Calculated properties

According to r²SCAN, Ti7NiSi8 in Pm (-1.2% biaxial strain in the (001) plane) has a V/N of 14.2 A^3/atom.
According to GGA-PBEsol, LuNbO4 in P21 has an electron band mass of 1.70 m_0.
At the Stillinger-Weber (force field) level, zincblende SZn in F-43m ((001) plane strained biaxially by +2.4%) shows a V/N of 20.1 A^3/atom. Experimentally, unstrained SZn (F-43m) has a volume of 20.51 Å³/atom (diffraction).
At the r²SCAN level, rhombohedral Fe3O6S in R3 (P = 10 GPa) shows a unit-cell parameter a of 5.098 Å, a unit-cell edge length c of 14.00 Å, a density of 4.675 g/cm3, an average nearest-neighbor distance of 1.758 Å, a minimum first-shell coordination distance d_min of Fe of 1.813 Å and a maximum first-shell Fe–neighbour separation r_max of 2.072 Å.
According to GFN1-xTB (tight binding), rhombohedral Bi3Se4 in R-3m (ε_[11-20] = +1.6%, uniaxial) has an E(ε) − E(0) of -2.273 meV/atom and an axial stress under uniaxial loading (tensile positive) of -1.246 GPa.
According to GGA-PBE, orthorhombic NbO5Ta in Pmm2 (ε_[001] = -3%, uniaxial) has a computed direct band gap of 2.417 eV.
According to LAK, AlIn3N4 in P-43m has an electron band mass of 0.12 m_0.
According to Stillinger-Weber (force field), Cd4SSeTe2 in P3m1 (-1.5% biaxial strain in the (0001) plane) has a V/N of 29.3 A^3/atom.
At the GGA-PBE level, hexagonal Nb2P3Ta in P-6m2 (remark: doubtful) shows a ΔHf of -1.01 eV per atom.
According to PBE+D3(BJ), 2H-Se2W has a wavenumber of the lowest-lying optical phonon at the Brillouin zone centre (negative if imaginary) of 26.56 cm⁻¹, a mean high-frequency relative permittivity of 13.09 and a zero-frequency electronic refractive index (directional average) of 3.617. As measured, Se2W (P63/mmc) has a refractive index of 4.5 (at 589 nm, only one index listed).
According to PBE+D3(BJ), rhombohedral ClHfN in R-3m ((0001) plane strained biaxially by +1.6%) (remark: without LO-TO splitting) has a highest optical phonon frequency at Γ of 614 cm⁻¹. In experiments on unstrained ClHfN (R-3m), the highest zone-centre phonon is 633 cm⁻¹ (Raman spectroscopy).
At the rev-vdW-DF2 level, PbSnCSe in P3m1 shows a V/N of 25.2 A^3/atom.
At the GGA-PBEsol level, tetragonal ordered Ge0.5Si0.5O2 in I-4 (at the lattice parameters of SnSiO4) shows a wavenumber of the lowest-lying optical phonon at the Brillouin zone centre (negative if imaginary) of 103.9 cm⁻¹.
According to DFT-LDA, hexagonal BrPZn2 in P-6m2 has a V/N of 20.7 A^3/atom.
At the DFT-LDA level, a freestanding sheet of MoS2 (uniaxial strain of -0.8% in the sheet plane, transverse to the shortest primitive vector) shows an E(ε) − E(0) of 0.956 meV/atom and an in-plane uniaxial stress (+ tensile, − compressive) of -1.253 N/m.
At the MACE-MPA-0 (machine-learned potential) level, monoclinic C4Nb2TaTi in P2/m shows an incompressibility of 325 GPa.